According to DFT (PBEsol), B2 ZrRu (Pm-3m, No. 221) has a volume of 17 Å³ per atom. As measured, it has a volume of 17.21 Å³/atom (diffraction).